First-principles data

- tetragonal La2AlNiO6 (#123): PBEsol total magnetic moment per atom 0.02 μB per atom
- rhombohedral MnCoSn2O6 (#146), +3% (0001) biaxial strain: PBE (remark: not the ground state) total magnetic moment per atom 0.80 μB per atom
- cubic Ba2CoWO6 (#225), -0.75% (001) biaxial strain: r²SCAN+rVV10 total magnetic moment per atom 0.30 μB per atom; vs experiment: unstrained Ba2CoWO6 (Fm-3m): saturation moment per atom 0.21 μB (in a saturating field, 1.6 K, pulsed-field magnetization)
- cubic CuV2S4 (#227): PBEsol total magnetic moment per atom 0.40 μB per atom
- cubic Mn21In2B6 (#225): PBE total magnetic moment per atom 0.79 μB per atom
- tetragonal rutile VO2: PBEsol total magnetic moment per atom 0.33 μB per atom
- MgCuZn4O6 (P3m1), at 8 GPa: PBE+D3(BJ) (remark: doubtful: the run may have ended in a false, metastable or unconverged electronic or spin state) total magnetic moment per atom 0.00 μB per atom
- monoclinic MnFe5 (#10), +1% equibiaxial strain in (010), other strain components zero: PBEsol total magnetic moment per atom 1.90 μB per atom
- tetragonal CrVO4 (#109), [100]–[001] shear strain: +2.25%: revTPSS total magnetic moment per atom 0.50 μB per atom
- orthorhombic Cr2OSI2 (#25), under 2 GPa pressure: B3LYP total magnetic moment per atom 1.00 μB per atom
- tetragonal BaTi2HfO6 (#123): LAK total magnetic moment per atom 0.09 μB per atom
- hexagonal RuBC (#187): r2SCAN total magnetic moment per atom 0.48 μB per atom